| Compound | Symmetry | System | Theory | Remark | Result | experiment |
|---|---|---|---|---|---|---|
| monoclinic AlHf2C | C2/m, monoclinic | - | HISS | - | density of states within about 0.4 eV of the Fermi level 0.217 states/eV per atom | - |
| triclinic In2Au2Te3Se | P1, triclinic | - | r²SCAN | - | density 7.221 g/cm³; mean distance to the nearest neighbour 2.642 Å; lattice constant a 4.531 Å; lattice constant b 7.369 Å; lattice constant c 7.654 Å; mean distance from Te to its 3 nearest neighbours 2.738 Å | - |
| cubic Al3BN4 | P-43m, cubic | - | r2SCAN+D4 | - | static dielectric constant 9.6 | - |
| InGaPSb | P21/m | - | HSE | without LO-TO splitting | highest zone-center phonon 330 cm-1 | - |
| tetragonal zirconia | - | at 10 GPa | GGA-PBEsol | - | volume 10.6 Å³/atom | ZrO2 (P42/nmc) at ambient pressure: volume 11.16 Å³/atom (diffraction) |
| tetragonal HfGeSe | P4/nmm, tetragonal | - | PET-OMAD-S (machine-learned potential) | - | elastic constant C44 71.30 GPa; Poisson's ratio (Hill average) 0.250; longitudinal speed of sound in a polycrystal 4.526 km/s; transverse speed of sound in a polycrystal 2.615 km/s; elastic Debye temperature 327.8 K | - |
| chalcopyrite cadmium germanium phosphide | - | -3% biaxial strain in the (110) plane | r²SCAN | - | volume 21.6 Å³/atom | unstrained CdGeP2 (I-42d): volume 22.15 Å³/atom (diffraction) |
| Sc3O4Br | P4/mmm | - | GGA-PBEsol | doubtful | hole mass (harmonic mean over directions) 0.932 m_e | - |
| trigonal Li6NBr3 | P-3m1, trigonal | - | HSE | - | formation energy -1.19 eV/atom | - |
| orthorhombic CGe3Si6 | Imm2, orthorhombic | - | LDA | - | formation energy 0.25 eV/atom | - |
| Ag2AlBS4 | I-4 | +0.75% biaxial strain in the (001) plane | optB88-vdW | - | volume 19.4 Å³/atom | - |
| InSnSb | P63mc | -2.4% uniaxial strain along [0001] | r²SCAN | doubtful | density of states within about 0.2 eV of the Fermi level 0.359 states/eV per atom | - |